Task: estimate the HSE06@PBE result for double perovskite InNaCs<sub>2</sub>F<sub>6</sub>.
Answer: computed smallest valence-to-conduction band gap at the same k-point 7.852 eV

Task: estimate the revPBE result for K2S in Fm-3m.
Answer: computed smallest valence-to-conduction band gap at the same k-point 2.942 eV

Task: estimate the HSE06 result for tetragonal PbTiO3 in P4mm (+0.8% biaxial strain in the (001) plane).
Answer: computed smallest valence-to-conduction band gap at the same k-point 3.434 eV

Task: estimate the LDA result for ZnCdSe<sub>2</sub> in R3m.
Answer: computed smallest valence-to-conduction band gap at the same k-point 0.596 eV
Measurements on ZnCdSe2 (alloy, F-43m) find a band gap of 2.1 eV (experimental value quoted from Adachi's 2009 compilation).